Simulation summary

Bi$_2$O$_3$ (#206) by DFT-HSE06 → theoretical minimum vertical gap between the valence and conduction bands 2.72 eV; vs measured: Bi2O3 (β, tetragonal, P-421c): band gap = 2.58 eV
Be$_2$SnP$_2$Se (#119) by DD-r2SCANH with spin-orbit coupling → DD-r2SCANH minimum direct gap minus fundamental gap 0.09 eV
Ba$_3$Bi$_4$O$_{12}$ (#229) by DFT-r2SCAN → energy width ΔE of the transparent range above the lowest plasmon resonance 0.22 eV, hyperbolic window width ΔE 0.00 eV, chroma C* 9, CIE 1976 lightness (L*) 36, color coordinate a* -3, yellowness (b*) -8
Zn(C$_2$H$_3$O$_2$)$_2$·2H$_2$O (#15) by r2SCAN+rVV10 → incompressibility 19 GPa
Ni$_3$CdZn$_2$Al$_{12}$ (#141) by DFT-r2SCAN → net magnetic moment μ 0.00 μ_B/atom
LaSi$_2$ (#131) by DFT-r2SCAN → incompressibility 82 GPa
Bi$_2$Zn$_3$O$_6$ (#217) by DFT-HSE06 → volume per atom 17.9 Å^3/atom
NdAg2Ge2 (I4/mmm), (001) surface by DFT-r2SCAN → specific surface energy 1.00 J/m²
TaAlSi (#63) by r2SCAN+D4 → net magnetic moment μ 0.00 μ_B/atom
HgGeS (#36) by DFT-HSE06 → theoretical minimum vertical gap between the valence and conduction bands 0.49 eV
PtSe2 (R-3m) by HSE06+D3 → volume per atom 23.5 Å^3/atom; vs measured: PtSe2 (P-3m1): volume = 20.18 Å³/atom (diffraction)
V2WO8 (P21/c), temperature: 300 by Boltzmann equation in r2SCAN+U → r2SCAN+U BTE lattice thermal conductivity κ$_{lat}$ at 300 K, averaged over x, y and z 2.11 W/m·K, r2SCAN+U BTE phonon thermal conductivity κ$_{ph}$ in the direction of poorest heat conduction at 300 K 1.53 W/m·K, r2SCAN+U Boltzmann-transport phonon thermal conductivity anisotropy factor (highest/lowest direction) at T = 300 K 1.60, mean fractional phonon linewidth ⟨Γ/ω⟩ at T = 300 K from r²SCAN+U 3.6 %, fraction of the lattice thermal conductivity from wave-like tunneling at 300 K in r2SCAN with a Hubbard U correction 36 %
InGaN2 (I-42d) by r2SCAN+rVV10 → volume per atom 13.2 Å^3/atom
HfNbBi2 (Amm2) by r2SCAN+D4 → incompressibility 106 GPa
SbAsTe$_3$ (#160), temperature: 600, bands: hse06, carriers: holes, doping: 19 by phonons at Γ and the response to a field (r2SCAN+rVV10) → AMSET input static dielectric constant ε$_0$ 404.2, effective polar phonon energy 18 meV
CsGaSBr$_2$ (#12), (0 0 1) surface by DFT-r2SCAN → specific surface energy 0.07 J/m²
PrCuIn (#189) by DFT-r2SCAN → r2SCAN plasma frequency 2.89 eV, ρ(300 K) for 8 nm × 8 nm wire from r2SCAN 52.7 μΩ·cm, ρ$_{ph}$(77 K) from Ziman's formula with r2SCAN 13.49 μΩ·cm, electron momentum relaxation time at 300 K (Drude model) 9.0 fs, phonon-limited temperature coefficient of resistivity α (r2SCAN, 300 K) 0.344 % per K, maximum-to-minimum directional resistivity ratio from the r²SCAN functional 1.97
MnFeSi$_2$ (#225), (2 1 1) surface by DFT-r2SCAN → specific surface energy 1.55 J/m²
H$_8$SiBC$_4$N (#2) by r2SCAN+D4 → crystal density 1.25 g/cm^3, signed distance to the hull of all other phases (positive above) 429 meV per atom
Th$_5$Sn$_3$B (#193) by linear response in r2SCAN → λ$_{ep}$ (r2SCAN) 0.57
Sn$_2$SbTe$_2$ (#160) by DFT-HSE06 → theoretical minimum vertical gap between the valence and conduction bands 0.46 eV
Li$_2$MgBi (#225) by r2SCAN+rVV10 → shear elastic modulus 13 GPa, Young's modulus (Y) 33 GPa
HoGa$_2$ (#191) by DFT-r2SCAN → shear elastic modulus 63 GPa, Young's modulus (Y) 152 GPa
LaWB$_4$ (#191) by DFT-r2SCAN → net magnetic moment μ 0.00 μ_B/atom
CsRbLa2Si2O8 (P21), temperature: 300 by Boltzmann equation in PET-MAD, on a structure that the potential relaxed and DFT didn't → mean lattice thermal conductivity κ$_L$ at 300 K (BTE, machine learning potential) 1.22 W/m·K, lattice thermal conductivity along the most conductive direction at 300 K from the Boltzmann transport equation with a machine-learned potential 1.36 W/m·K, κ$_{ph}$ anisotropy ratio (max/min, 300 K, MLFF + BTE) 1.31, average isotopically pure lattice thermal conductivity at 300 K (BTE, machine-learning potential) 1.22 W/m·K, average fractional linewidth Γ/ω at T = 300 K from the phonon BTE with an ML potential 2.90 %, 4ph share of the total scattering rate of heat-carrying phonons at 300 K (phonon BTE with an ML potential) 5.0 %
Sc$_4$O$_5$ (#87) by DFT-r2SCAN → formation energy from the elements -3.48 eV per atom
YScH (#194) by r2SCAN, from the Fermi surface → average unscreened plasma frequency 2.73 eV
SbTe$_2$ (#12) by DFT-HSE06 → theoretical band gap E$_g$ 0.55 eV
LiGdSiO$_4$ (#82) by DFT-HSE06 → theoretical minimum vertical gap between the valence and conduction bands 6.53 eV, theoretical energy gap including spin-orbit interaction 6.21 eV, crystal density 5.40 g/cm^3, signed distance to the hull of all other phases (positive above) 87 meV per atom
VSi2 (Fddd), (100) surface by DFT-r2SCAN → E$_{vac}$ − E$_F$ 4.70 eV; vs measured: VSi2 (P6222): work function = 3.2 eV (298 K)
Ca$_3$Ta$_4$Nb$_2$O$_{12}$ (#25) by DFT-HSE06 → theoretical minimum vertical gap between the valence and conduction bands 2.17 eV
CuHg$_2$AlTe$_4$ (#82), temperature: 300 by DFT-r2SCAN → LTC in the direction of easiest heat flow at 300 K from the phonon Boltzmann equation at the r2SCAN level 1.20 W/m·K, direction-averaged phonon thermal conductivity of the isotopically pure crystal at 300 K from the Boltzmann transport equation with r2SCAN 1.20 W/m·K, proportion of the scattering of heat-conducting phonons due to four-phonon processes at 300 K with the r²SCAN meta-GGA 28 %, phonon mean free path at 50% cumulative lattice thermal conductivity at 300 K (BTE, r2SCAN) 97.5 nm, κ$_{ph}$,a (300 K, r2SCAN BTE) 1.20 W/m·K, κ$_{ph}$(300 K) parallel to b from the Peierls–Boltzmann equation at the r²SCAN level 1.20 W/m·K